First-principles data

rhodium hydride (Rh$_{3}$H$_{8}$) in #139 / DFT-r2SCAN / average volume per atom 6.7 Å^3/atom
lithium strontium nickel nitride (Li$_{2}$SrNi$_{2}$N$_{2}$) in #65 / r2SCAN+rVV10 / average volume per atom 13.1 Å^3/atom
intermetallic RuIr$_{2}$Be in #123 / DFT-r2SCAN / average volume per atom 12.3 Å^3/atom
intermetallic KLi$_{3}$Bi$_{2}$ in #194 / DFT-r2SCAN / average volume per atom 27.5 Å^3/atom
vanadium osmium phosphide (VOsP) in #62 / DFT-r2SCAN / average volume per atom 13.5 Å^3/atom
ZnInGaSe4 in I-4 / DFT-r2SCAN / average volume per atom 25.7 Å^3/atom
SrAl2O4 in P21 / DFT-r2SCAN / average volume per atom 13.7 Å^3/atom; vs measured: volume = 13.71 Å³/atom (diffraction)
LiMgSi in F-43m / DFT-PBEsol / average volume per atom 20.0 Å^3/atom
strontium vanadium oxide (SrV$_{2}$O$_{6}$) in #12 / DFT-r2SCAN / average volume per atom 15.4 Å^3/atom; vs measured: SrV2O6 (Pnma): volume = 12.49 Å³/atom (diffraction)
MoO3 in C2 / r2SCAN+rVV10 / average volume per atom 13.6 Å^3/atom; vs measured: MoO3 (Pnma): volume = 12.69 Å³/atom (diffraction)
SbF$_{3}$ in #41 / PBE0 / average volume per atom 17.9 Å^3/atom; vs measured: SbF3 (Ama2): volume = 16.76 Å³/atom (diffraction)
NiAs-type TiAs in #194 / rev-vdW-DF2 / average volume per atom 17.5 Å^3/atom
Sr3OI3Cl in P21/m / r2SCAN+rVV10 / average volume per atom 33.3 Å^3/atom
nickel telluride (Ni$_{5}$Te$_{4}$) in #25 / DFT-r2SCAN / average volume per atom 19.1 Å^3/atom
CeMoBO$_{6}$ in #14 / r2SCAN+U / average volume per atom 12.7 Å^3/atom; vs measured: volume = 12.64 Å³/atom (173 K, diffraction)
Tl$_{4}$SiS$_{4}$ in #82 / r2SCAN+rVV10 / average volume per atom 27.9 Å^3/atom
potassium hydride (K$_{3}$H$_{2}$) in #164 / rev-vdW-DF2 / average volume per atom 30.1 Å^3/atom
potassium telluride (K$_{2}$Te) in #225 / r2SCAN+rVV10 / average volume per atom 44.6 Å^3/atom; vs measured: volume = 46.50 Å³/atom (diffraction)
LiHgBS$_{3}$ in #188 / r2SCAN+rVV10 / average volume per atom 19.4 Å^3/atom
cadmium thiogallate (CdGa$_{2}$S$_{4}$) / DFT-r2SCAN / average volume per atom 22.9 Å^3/atom; vs measured: volume = 22.37 Å³/atom (diffraction)
Cs$_{4}$Te$_{2}$Se$_{3}$S in #11 / r2SCAN+rVV10 / average volume per atom 37.4 Å^3/atom
Li$_{2}$MgSbH in #123 / DFT-HSE06 / average volume per atom 15.3 Å^3/atom
titanium tantalum germanide (Ti$_{2}$TaGe) in #123 / DFT-r2SCAN / average volume per atom 16.4 Å^3/atom
AlTeBr$_{3}$Cl$_{4}$ in #198 / r2SCAN+D4 / average volume per atom 34.1 Å^3/atom